crystal	symmetry	case	theory	remark	ionization energy [eV]	experiment
Cu4Dy4K2Se9	C2/m, monoclinic	(20-1) face	r²SCAN	4f levels left out	3.14	-
HgAg2SiTe2S2	C2, monoclinic	(100) face	r2SCAN+rVV10	-	4.99	-
CaSrGe	Pnma, orthorhombic	(100) face	r2SCAN+rVV10	-	2.30	-
V2MnO5	Cmcm, orthorhombic	(011) face	r2SCAN+U	-	5.63	-
Al2InN3	Cmc21, orthorhombic	(130) face	r²SCAN	-	5.37	-
3R-AlCuO2	-	(01-12) face	r2SCAN+rVV10	-	4.79	-
calcite-type ScBO3	-	(10-14) face	r²SCAN	-	7.10	-
TlNiS	P21/c	(100) surface, no spin	r2SCAN+rVV10	-	3.74	-
AgSbTe2	R-3m	(01-15) surface	r²SCAN	-	4.57	-
KRbCO3	C2/c, monoclinic	(001) face	r²SCAN	-	3.23	-
Li2BaMgP2O8	P-3, trigonal	(0001) face	r²SCAN	-	5.37	-
ZrPbO4	P2/c, monoclinic	(010) face	r²SCAN	-	7.24	-
BiAgO2	P21/m, monoclinic	(001) face	r²SCAN	-	5.04	-
orthorhombic-I ZrO2	-	(121) face	r²SCAN	-	7.05	-
GaSrGeH	P3m1, trigonal	(11-20) face	r²SCAN	-	3.90	-
C2N2Se	Cmce, orthorhombic	(001) face	r2SCAN+rVV10	-	6.95	-
ZnGaAlO4	Imma	(001) surface	r²SCAN	-	6.58	-
rutile (TiO2)	-	(110) face	r²SCAN	-	7.60	ionisation energy 8 eV ((110) face)
tetragonal rutile SnO2	-	(110) face	r2SCAN+rVV10	-	7.69	SnO2 (P42/mnm): ionisation energy 7.9 eV
Ta2Bi4O11	P-1, triclinic	(101) face	r²SCAN	-	5.89	-
Bi3GaO6	Cmc21	(110) surface	r²SCAN	-	5.57	-
ilmenite-type MnGeO3	R-3	(0001) surface	r²SCAN	-	4.09	-
monoclinic MoY2O6	-	(42-1) face	r²SCAN	-	6.52	-
NdTlTe2	R-3m, rhombohedral	(0001) face	r2SCAN+rVV10	4f levels left out	4.03	-